First-principles data

- ZrTiC [No. 160]: LDA V/N 14 Å³ per atom
- alpha-Sn [No. 227], biaxial ε∥ = +0.8%, (110) plane: GFN1-xTB (tight binding) V/N 35 Å³ per atom [measured: unstrained Sn (Fd-3m): volume = 34.19 Å³/atom (diffraction)]